{"compound": "Hg2SSe", "space_group": "P3m1", "method": "PBEsol+U", "volume per atom [Å3/atom]": 27.2}
{"compound": "NaNbO2", "space_group": "P3m1", "method": "PW91", "volume per atom [Å3/atom]": 11.7, "measured": "NaNbO2 (P63/mmc): volume 11.01 Å³/atom (diffraction)"}
{"compound": "GeSe", "system": "sheet, +2.4% uniaxial strain along a shortest lattice vector, other dimensions held", "method": "HSE06@PBE", "ionization energy [eV]": 4.67}
{"compound": "TaNbVN3", "space_group": "P3m1", "system": "+1.5% uniaxial deformation along [0001]", "method": "PET-OMat-S (machine-learned potential)", "strain energy [meV atom⁻¹]": 4.714, "σ (uniaxial, tension positive) [GPa]": 9.591}
{"compound": "Sr2CuO4", "space_group": "I4/mmm", "system": "-3% uniaxial strain along [001]", "method": "LDA", "average strain perpendicular to the loading direction [%]": 0.824}
{"compound": "A15 V3Ni", "method": "GGA-PBE", "mean density of states in a window of roughly ±0.2 eV centred on E_F [states/eV per atom]": 1.417}
{"compound": "Pb2ZrSnO6", "space_group": "Pmm2", "system": "using the Pb2TiSnO6 cell parameters", "method": "GGA-PBEsol", "theoretical E_g^dir [eV]": 2.666}
{"compound": "CuInSSe", "space_group": "I212121", "method": "MACE-MPA-0 (machine-learned potential)", "volume per atom [Å3/atom]": 23.6}
{"compound": "naquite (FeSi)", "method": "GGA-PBEsol", "remark": "doubtful: the gap is so narrow that the bands may be crossed or inverted", "theoretical band gap [eV]": 0.14, "measured": "band gap 0.06 eV (B20, approximate value)"}
{"compound": "CaPbTi2O6", "space_group": "P4/mmm", "system": "using the CaPbHf2O6 cell parameters", "method": "GGA-PBEsol", "remark": "doubtful", "direction-averaged hole mass m_h (harmonic mean) [m_e]": 1.612}
{"compound": "Ge2SeTe", "space_group": "Cm", "system": "(010)-plane biaxial strain: +2%", "method": "GGA-PBEsol", "volume per atom [Å3/atom]": 24.7}
{"compound": "Al2GeSiO7", "space_group": "Cm", "system": "(001)-plane biaxial strain: -2.25%", "method": "GGA-PBEsol", "volume per atom [Å3/atom]": 10.2}
{"compound": "CuSnAl2S5", "space_group": "P3m1", "system": "at 4 GPa", "method": "r2SCAN+rVV10", "mean density of states in a window of roughly ±0.2 eV centred on E_F [states/eV per atom]": 0.311}
{"compound": "HfZr3S8", "space_group": "I-42m", "method": "SevenNet-0 (machine-learned potential)", "volume per atom [Å3/atom]": 20.7}
{"compound": "BaSr2Ti3O9", "space_group": "P-3m1", "system": "(0001)-plane biaxial strain: +0.75%", "method": "GGA-PBEsol", "min. optical phonon freq. at Γ (imag. as negative) [cm^-1]": -131.5, "orientationally averaged electronic relative permittivity ε_r,∞": 6.526, "polarization-averaged long-wavelength refractive index": 2.554}
{"compound": "Fe2PtNi", "space_group": "P2/m", "method": "LDA", "mean density of states in a window of roughly ±0.2 eV centred on E_F [states/eV per atom]": 0.949, "spin polarization near the Fermi level [%]": -44.25, "maximum site-projected spin moment [μB]": 2.752}
{"compound": "B1 YN", "system": "(001)-plane biaxial strain: -0.8%", "method": "PBE0", "theoretical band gap [eV]": 1.78, "measured": "unstrained YN (Fm-3m): band gap 1.5 eV"}
{"compound": "Si8C7Ge", "space_group": "Pm", "system": "+0.75% uniaxial strain along [010]", "method": "GGA-PBEsol", "volume per atom [Å3/atom]": 11.4}
{"compound": "CdI2", "space_group": "P42/nmc", "method": "MACE-MPA-0+D3(BJ) (machine-learned potential)", "Hill shear modulus [GPa]": 6.31, "aggregate Young's modulus Y (VRH) [GPa]": 16.21, "C11 [GPa]": 28.47, "C12 [GPa]": 2.43, "C13 [GPa]": 9.10, "C33 [GPa]": 15.96, "measured": "CdI2 (CdI2 type, P-3m1): shear modulus 8.51 GPa (298 K, Hill average of single-crystal elastic constants, Brillouin scattering)"}
{"compound": "W2GeSiO8", "space_group": "C2/m", "method": "r²SCAN", "average distance from the W site to its 6 nearest neighbors [Å]": 2.030}
{"compound": "GeSi3", "space_group": "C2", "system": "-1.5% biaxial strain in the (001) plane", "method": "Tersoff (force field)", "remark": "without LO-TO splitting", "highest optical phonon frequency at Γ [cm^-1]": 580, "measured": "Si0.75Ge0.25 (diamond-type random alloy, Fd-3m): highest zone-centre phonon 502 cm⁻¹ (film, 300 K, Raman scattering)"}
{"compound": "Co4InGe3", "space_group": "R3", "method": "GGA-PBEsol", "calculated density [g cm⁻³]": 9.262, "mean distance to the closest neighbouring atom [Å]": 2.376, "cell parameter a [Å]": 6.511, "c [Å]": 8.328, "average distance from the In site to its 13 nearest neighbors [Å]": 2.713}
{"compound": "ZrTiO4", "space_group": "Cmmm", "system": "(100)-plane biaxial strain: +1.6%", "method": "PET-OMAD-S (machine-learned potential)", "remark": "without LO-TO splitting", "highest optical phonon frequency at Γ [cm^-1]": 751, "measured": "unstrained ZrTiO4 (zirconium titanate, Zr/Ti disordered, Pbcn): highest zone-centre phonon 790 cm⁻¹ (powder, Raman spectroscopy)"}
{"compound": "BN", "space_group": "F-43m", "system": "+1.2% uniaxial deformation along [110]", "method": "MACE-MPA-0+D3(BJ) (machine-learned potential)", "strain energy [meV atom⁻¹]": 1.869, "σ (uniaxial, tension positive) [GPa]": 8.548}